r²SCAN+U predicts that RbKFeCl5 (Pmmm) has an atomic volume of 30 Å^3/atom.

PBE predicts that MgGa2Br4 (Fd-3m) has an atomic volume of 34 Å^3/atom.

r2SCAN predicts that NaMoOF2 (Imma) has an atomic volume of 13 Å^3/atom.

PBE gives CrCoAs (P4/nmm) an atomic volume of 13 Å^3/atom.

r2SCAN predicts that MnBe3 (P6_3/mmc) has an atomic volume of 9 Å^3/atom.

Experimentally, RbInSe2 (C2/c) has a volume of 32.77 Å³/atom (diffraction). HSEsol gives rubidium indium selenide (C2/c) an atomic volume of 33 Å^3/atom.

r2SCAN gives K4MnN3 (C2/m) an atomic volume of 26 Å^3/atom.

r2SCAN predicts that K2AgAuO4 (Amm2) has an atomic volume of 19 Å^3/atom.